Computed values

Task: estimate the DFT-LDA result for HfSnGe2O8 [Cmm2].
Answer: ΔHf -2.42 eV/atom

Task: estimate the revPBE result for SnPbSi6 [No. 160].
Answer: atomic volume 24.7 A^3/atom

Q: What does DFT-LDA give for ordered Ge0.25Si0.75 [No. 156]?
A: The atomic volume is 20.4 A^3/atom.

Q: What does DFT (PBE) give for Co3NiTi2 [No. 38] (remark: doubtful: it includes the strain energy of another functional's geometry)?
A: The ΔHf is -0.25 eV/atom.

Measurements on AlN (F-43m) find a highest zone-centre phonon of 646 cm⁻¹ (film, infrared spectroscopic ellipsometry).
Task: estimate the DFT (PBEsol) result for 2H-AlN (+1.5% uniaxial strain along [11-20], other dimensions held) (remark: without LO-TO splitting).
Answer: highest phonon wavenumber at q = 0 (without LO–TO splitting) 705 cm⁻¹

Task: estimate the r2SCAN meta-GGA result for cotunnite-type PbF2 (+1% biaxial strain in the (010) plane).
Answer: electron band mass 0.84 m_0

Q: What does PBE+D3(BJ) give for ordered H2Mg0.5Zn0.5O2 [No. 12] (on the lattice of H4MgCdO4)?
A: The static dielectric constant is 9.6.

Task: estimate the r2SCAN meta-GGA result for Ag2LiScCl6 [No. 225] (at 6 GPa).
Answer: calculated Eg 2.16 eV